First-principles data

crystal & space group & system & expt. & theory & result \\
\hline
KLaSn3Te5 & R3m & temperature: 300 & - & r2SCAN+rVV10 & lattice thermal conductivity κL in the c direction at 300 K from the phonon BTE with the r2SCAN functional 0.73 W/mK \\
KTaO3 & Pm-3m & temperature: 300 & thermal conductivity = 13.1 W/(m K) (300 K) & r2SCAN & lattice thermal conductivity κL in the c direction at 300 K from the phonon BTE with the r2SCAN functional 10.51 W/mK \\
ScAlTeO6 & P312 & temperature: 300 & - & r2SCAN & lattice thermal conductivity κL in the c direction at 300 K from the phonon BTE with the r2SCAN functional 11.83 W/mK \\
Zn₂SiO₄ phase II & - & temperature: 300 & - & r2SCAN & lattice thermal conductivity κL in the c direction at 300 K from the phonon BTE with the r2SCAN functional 11.00 W/mK; r2SCAN-calculated κph/CLTE at T = 300 K 4.61 MW/m \\
SnMo₂O₈ & P2₁/c & temperature: 300 & - & r2SCAN+rVV10 & lattice thermal conductivity κL in the c direction at 300 K from the phonon BTE with the r2SCAN functional 8.86 W/mK \\
LiAuGa₂Te₄ & I-42m & temperature: 300 & - & r2SCAN+rVV10 & lattice thermal conductivity κL in the c direction at 300 K from the phonon BTE with the r2SCAN functional 0.46 W/mK \\
Li₃Hf₄Ni₄In₃Sn & R3m & temperature: 300 & - & r2SCAN & lattice thermal conductivity κL in the c direction at 300 K from the phonon BTE with the r2SCAN functional 8.23 W/mK \\
SnS & Ama2 & temperature: 300 & SnS (Pnma): thermal conductivity = 2.42 W/(m K) (single crystal, 300 K, light flash and DSC) & r2SCAN+rVV10 & lattice thermal conductivity κL in the c direction at 300 K from the phonon BTE with the r2SCAN functional 1.67 W/mK \\
GeAs & Pbam & temperature: 300 & - & r2SCAN & lattice thermal conductivity κL in the c direction at 300 K from the phonon BTE with the r2SCAN functional 33.45 W/mK \\
LuAlTeO₆ & P312 & temperature: 300 & - & r2SCAN & lattice thermal conductivity κL in the c direction at 300 K from the phonon BTE with the r2SCAN functional 11.55 W/mK \\
monoclinic InNbO₄ & - & temperature: 300 & - & r2SCAN & lattice thermal conductivity κL in the c direction at 300 K from the phonon BTE with the r2SCAN functional 12.22 W/mK \\
NaLuO₂ & R-3m & temperature: 300 & - & r2SCAN & lattice thermal conductivity κL in the c direction at 300 K from the phonon BTE with the r2SCAN functional 5.06 W/mK \\
BaSiO₃ & P6₃/mmc & temperature: 300 & - & r2SCAN & lattice thermal conductivity κL in the c direction at 300 K from the phonon BTE with the r2SCAN functional 45.67 W/mK \\
Be2B2O5 & C2 & temperature: 300 & - & r2SCAN & lattice thermal conductivity κL in the c direction at 300 K from the phonon BTE with the r2SCAN functional 57.19 W/mK \\
NaCoGe₂O₆ & P-31m & temperature: 300 & - & r2SCAN & lattice thermal conductivity κL in the c direction at 300 K from the phonon BTE with the r2SCAN functional 1.75 W/mK \\
SmYbHf2Si8C3N11 & P1 & temperature: 300 & - & r2SCAN & lattice thermal conductivity κL in the c direction at 300 K from the phonon BTE with the r2SCAN functional 1.86 W/mK \\